Simulation summary

Within TASK, Ga1 La1 N2 (P3121) (-3.6% strain along [0001], no Poisson relaxation) is found to have a theoretical smallest direct gap of 4.112 eV. Within TASK, Pb4TaNbO9 (P3c1) is found to have a theoretical smallest direct gap of 3.505 eV. CH3F2NOS (P-1) (-2% biaxial strain in the (100) plane) was studied in HISS, where its theoretical smallest direct gap equals 8.020 eV. C4H8N3O4P (P1) was studied in DFT-r2SCAN, where its theoretical smallest direct gap equals 3.841 eV. Within DFT (LDA), BF2 (P21/c) (at 2 GPa) is found to have a theoretical smallest direct gap of 4.728 eV. Within DFT-r2SCAN, Al3 As3 In2 Sb2 (Imm2) (+1% isotropic strain within the (001) plane) is found to have a theoretical smallest direct gap of 0.760 eV. Within r²SCAN0, C14H8O2 (P21/c) (pressure: 0.5 GPa) is found to have a theoretical smallest direct gap of 4.310 eV. Within DSH, C2H8N4O3 (P21/c) is found to have a theoretical smallest direct gap of 9.470 eV. Within DFT-PBEsol, Ca2 Cd1 Mg1 P4 Sr2 (Cm) (+2% strain along [100], no Poisson relaxation) is found to have a theoretical smallest direct gap of 1.251 eV. Within DFT-HSE06, BaCaAl4Se4Te4 (C222) (+1.5% uniaxial strain along [010], other dimensions held) is found to have a theoretical smallest direct gap of 3.306 eV. Experiment gives BiSeBr (Pnma) a smallest direct gap of 1.54 eV (film, room-temperature photoluminescence peak). BiSeBr (P21/m) (on the lattice of BiSeCl) was studied in rev-vdW-DF2, where its theoretical smallest direct gap equals 1.235 eV. C4 Hf1 Si1 Zr2 (P3m1) (pressure: 5 GPa) was studied in DFT (LDA), where its theoretical smallest direct gap equals 0.862 eV. Within DFT-HSE06, stannite-type CuMn2InSe4 (I-42m) (+1% uniaxial strain along [110], other dimensions held) is found to have a theoretical smallest direct gap of 1.864 eV, a hole mass (harmonic mean over directions) of 0.588 m_e, a largest spin moment on one atom of 4.522 μB, an energy relative to the unstrained cell of 0.680 meV/atom and a uniaxial stress, positive in tension of 0.834 GPa. Ruddlesden-Popper Ba2SnO4 (I4/mmm) (under +4.5% shear between [110] and [001]) was studied in DSH (remark: doubtful: differences from other cells or methods may come from unequal k-meshes, smearings or other settings), where its theoretical smallest direct gap equals 5.942 eV. Within DFT-r2SCAN, Li2AgF3 (P-3m1) (at 1.5 GPa) is found to have a theoretical smallest direct gap of 2.900 eV. Within DFT-HSE06, As4 Be1 Mg1 Pb1 Sn1 (C2) is found to have a theoretical smallest direct gap of 0.706 eV.